[rSCAN] Rb₂SeBr₄ in #139: cell volume per atom = 38.4 Å3/atom
[r2SCAN] stishovite (SiO2) in P42/mnm, -1% uniaxial strain along [100]: cell volume per atom = 7.8 Å3/atom [experiment: unstrained SiO2 (P42/mnm): volume = 7.77 Å³/atom (300 K, diffraction)]
[r2SCAN] ZnHgCdS₃ in #25: cell volume per atom = 23.5 Å3/atom
[PBEsol] IrFrF₆ in #148 (remark: doubtful: two programs disagree under PBEsol): cell volume per atom = 18.9 Å3/atom
[r2SCAN] BaPb3S4 in Cmmm, -0.8% uniaxial strain along [010]: cell volume per atom = 28.1 Å3/atom
[PBEsol] Ni2STe in P-4m2: cell volume per atom = 18.0 Å3/atom
[HSE06] ordered In₀.₆Ga₀.₄P₀.₄Sb₀.₆ in #160, [0001] axis strained uniaxially by +0.5%: cell volume per atom = 29.0 Å3/atom
[HSE06] SnPb5S2Te4 in Cm: cell volume per atom = 32.1 Å3/atom
[r2SCAN] Mg5ZnO6 in P31m: cell volume per atom = 11.8 Å3/atom
[LDA] ordered Al₀.₂₅In₀.₇₅N in #221: cell volume per atom = 11.5 Å3/atom
[r2SCAN-L] Ta₂MgSe₆ in #44: cell volume per atom = 25.1 Å3/atom
[PET-OMAD-S (machine-learned potential)] GaLi₂BS₄ in #82: cell volume per atom = 17.1 Å3/atom
[PET-OMat-S (machine-learned potential)] Pb2HfZrO6 in P1, at 1.5 GPa: cell volume per atom = 14.5 Å3/atom
[HSE06+D3(BJ)] BiSbSe₃ in #160, pressurized to 3 GPa: cell volume per atom = 25.0 Å3/atom
[r2SCAN] Ge9C in R3m: cell volume per atom = 20.7 Å3/atom
[HSE06] ZnRb₄Sb₂ in #166: cell volume per atom = 48.5 Å3/atom
[HSE06] PbS in #11, pressurized to 3 GPa: cell volume per atom = 27.4 Å3/atom [experiment: PbS (Fm-3m) at ambient pressure: volume = 25.91 Å³/atom (150 K, diffraction)]
[PET-MAD-S 1.6+D3(BJ) (machine-learned potential)] TaZn₂N₃ in #36: cell volume per atom = 12.4 Å3/atom
[r2SCAN+rVV10] Ge₃Sb₂Se₂Te₄ in #160: cell volume per atom = 27.9 Å3/atom
[PBEsol] NaSe in #2: cell volume per atom = 27.1 Å3/atom
[PBEsol] Pt₄LaBa in #216: cell volume per atom = 19.9 Å3/atom
[rVV10] Ge₃S₄Se₂ in #156: cell volume per atom = 21.5 Å3/atom
[AM05] NbP in #160: cell volume per atom = 15.6 Å3/atom
[PET-OMat-S (machine-learned potential)] BiTlSe₂ in #160: cell volume per atom = 31.1 Å3/atom
[HSE06] Al₅CoW in #123: cell volume per atom = 14.7 Å3/atom
[HSE06] IrRh3 in Cmmm: cell volume per atom = 13.6 Å3/atom
[rev-vdW-DF2] RhAgRb₂F₆ in #225: cell volume per atom = 16.6 Å3/atom
[GFN1-xTB (tight binding)] wurtzite GaN, under biaxial strain of +3% in the (101̄0) plane: cell volume per atom = 13.5 Å3/atom [experiment: unstrained GaN (P63mc): volume = 11.52 Å³/atom (diffraction)]
[GFN1-xTB (tight binding)] ordered Si₀.₁Ge₀.₉ in #119, [110] axis strained uniaxially by +1.6%: cell volume per atom = 24.3 Å3/atom
[r2SCAN] TiNbAu in P4/nmm: cell volume per atom = 17.2 Å3/atom
[SevenNet-0 (machine-learned potential)] Pd₂In₃Mg₂Sr in #8: cell volume per atom = 23.4 Å3/atom
[r2SCAN+SOC] CuW₂Ta₂ in #12: cell volume per atom = 16.1 Å3/atom